DFT results

HSE gives Cd4SiAs4 (P-421c) a calculated min. direct gap of 0.45 eV.
HSE predicts that K2SiN2 (#72) has a calculated min. direct gap of 3.51 eV.
HSE predicts that Y3AgCuAuTe6 (#156) has a calculated min. direct gap of 1.78 eV, a density of 6.23 g cm⁻³ and an energy above the convex hull of competing phases of 28 meV/atom.
HSE06+D3 predicts that AuOCl (#148) has a calculated min. direct gap of 2.58 eV, a density of 7.32 g cm⁻³ and an energy above the convex hull of competing phases of 65 meV/atom.
HSE predicts that CuAuSe3S (#11) has a calculated min. direct gap of 1.13 eV and a calculated band gap including spin-orbit coupling of 0.56 eV.
HSE gives NaBiSe2 (#227) a calculated min. direct gap of 2.18 eV.
r2SCAN+U predicts that FeCrO3 (#155) has a calculated min. direct gap of 2.07 eV. When FeCrO3 (alloy, R-3c) is measured, the band gap is 1.67 eV (diffuse reflectance at room temperature).
HSE predicts that Cs2AgVSe4 (#70) has a calculated min. direct gap of 2.23 eV and a calculated band gap including spin-orbit coupling of 1.99 eV.